According to rev-vdW-DF2, a two-dimensional crystal of PtS2 (platinum disulphide) (2L, θ = 180°, S aligned over a deeper S atom) (remark: doubtful) has an electron affinity χ of 4.78 eV.
At the DFT (PBE) level, Pb2ZrTiO6 (lead zirconate titanate 50/50) [No. 99] (SL with (m, n) = (2, 2)) shows a volume per atom of 14.4 Å³ per atom.
According to r2SCAN+D3(BJ), a two-dimensional crystal of GaS (gallium monosulfide) (parallel-stacked bilayer, S on top of Ga) has an electron affinity χ of 3.86 eV.
At the PBE+D3(BJ) level, Au3CuSn4 [No. 10] shows a volume per atom of 21.7 Å³ per atom.
At the PBE+D3(BJ) level, a sheet of BiSbSTe2 (two layers, parallel, Te over S) shows an a of 4.175 Å, a mean distance to the closest neighbouring atom of 2.959 Å, a height difference Δz between the highest and lowest atoms of 16.70 Å and an interlayer separation d (center to center) of 9.763 Å.
At the PBE+D3(BJ) level, a two-dimensional crystal of SbGaSe2S (2L, parallel orientation, Se eclipsing Se) (remark: doubtful) shows an electron affinity χ of 4.84 eV.
According to DFT-LDA, a two-dimensional crystal of HfSe2 (hafnium(IV) selenide) has an electron affinity χ of 5.24 eV.
According to r2SCAN meta-GGA, ZrN (zirconium(III) nitride) [No. 194] has a DOS near EF (about ±0.4 eV) of 0.256 states/eV per atom.
According to HSE06+D3(BJ), a two-dimensional crystal of InGaSSe (parallel-stacked bilayer, Se on top of S) (remark: doubtful) has an electron affinity χ of 4.51 eV.
According to DFT (PBE), FeRuCo2Ni2 [No. 6] (SL with (m, n) = (1, 1)) has a formation energy of 0.09 eV per atom.
According to DFT (PBE), Al3AsSb2 [No. 156] has a CBM effective mass of 0.08 m_e.
According to r2SCAN+rVV10, a two-dimensional crystal of CrSe2 (chromium diselenide) (two monolayers stacked with a 180° twist, selenium above selenium) has a net magnetization of 0.78 μ_B/atom.
According to DFT (PBEsol), AlGaPAs [No. 115] (SL with (m, n) = (2, 2)) has a calculated energy gap of 1.07 eV.
According to MACE-MPA-0+D3(BJ) (machine-learned potential), ordered Al0.5Ga0.5As [No. 156] (SL with (m, n) = (1, 1)) has a B0 of 82 GPa.
According to RPBE, CoFe [No. 187] has a DOS near EF (about ±0.4 eV) of 1.695 states/eV per atom and a near-EF spin polarization of 27.68 %.
According to optB88-vdW, LaPt2GeSi [P4/nmm] (remark: doubtful: it includes the strain energy of another functional's geometry) has a formation energy of -0.97 eV per atom.
According to SevenNet-l3i5 (machine-learned potential), MoAlN2 [P3m1] has a B0 of 220 GPa.
According to PBE+SOC, In2AlNSb2 [I-4m2] (remark: doubtful: the average over energy may be far from the value at the Fermi level itself, and can even change the other way) has a DOS near EF (about ±0.4 eV) of 0.260 states/eV per atom.
At the rev-vdW-DF2 level, a two-dimensional crystal of ordered GaTe0.5Se0.5 (parallel-stacked bilayer, Te on top of Ga) (remark: doubtful) shows an electron affinity χ of 4.88 eV.
According to r2SCAN meta-GGA, Ag2CoSn [No. 6] has a calculated energy gap of 0.00 eV.
According to DFT (PBEsol), Cd2MgZnS2Se2 [No. 156] (SL with (m, n) = (2, 2)) has a formation energy of -0.79 eV per atom.
According to DFT (PBEsol), matlockite-type BaFBr has a volume per atom of 24.7 Å³ per atom. When it is measured, the volume is 25.20 Å³/atom (diffraction).
According to PBE+D3(BJ), GeSe2 (germanium(IV) selenide) [No. 164] has a theoretical density of 5.735 g/cm^3, a mean distance to the closest neighbouring atom of 2.572 Å, an a of 3.600 Å, a unit-cell parameter c of 5.947 Å and a mean separation ⟨d⟩ between germanium and its 6 closest neighbors of 2.572 Å. Experiment gives GeSe2 (layered, α-GeS2 type, P21/c) a density of 4.39 g/cm³.
At the GW (G₀W₀@PBE) level, cubic perovskite barium metatitanate shows a calculated energy gap of 3.05 eV. Experimentally, it has a band gap of 3.41 eV (thermal gap from high-temperature equilibrium conductivity (above 600 C), conductivity minimum vs PO2).